Computed values

Within vdW-DF3-opt2, Cr$_5$Ge$_3$ (space group I4/mcm) is found to have an atomic volume of 12.5 Å3/atom.
AlF$_6$LiSr (space group P$\bar{3}$1c) was studied in B3LYP, where its atomic volume equals 13.1 Å3/atom.
Within vdW-DF2, Tm2S3 (space group Ia-3) is found to have an atomic volume of 26.1 Å3/atom. In the lab, it shows a volume of 24.35 Å³/atom (diffraction).
Within BEEF-vdW, CaN$_2$Si (space group Pbca) is found to have an atomic volume of 12.3 Å3/atom. In the lab, it shows a volume of 12.11 Å³/atom (150 K, diffraction).
GdFe3(BO3)4 (space group R32) was studied in PBE0, where its atomic volume equals 10.0 Å3/atom. When GdFe3(BO3)4 (R32) is measured, the volume is 9.87 Å³/atom (297 K, diffraction).
Br$_6$TeTl$_2$ (space group P4/mnc) was studied in vdW-DF3-opt2, where its atomic volume equals 32.4 Å3/atom. In experiments on Br6TeTl2 (P4/mnc), the volume is 33.10 Å³/atom (diffraction).
Within RPBE, MnWO4 (space group P2/c) is found to have an atomic volume of 12.1 Å3/atom. When MnWO4 (P2/c) is measured, the volume is 11.53 Å³/atom (diffraction).
B1 LaS was studied in vdW-DF3-opt2, where its atomic volume equals 24.9 Å3/atom. Experimentally, it has a volume of 25.08 Å³/atom (diffraction).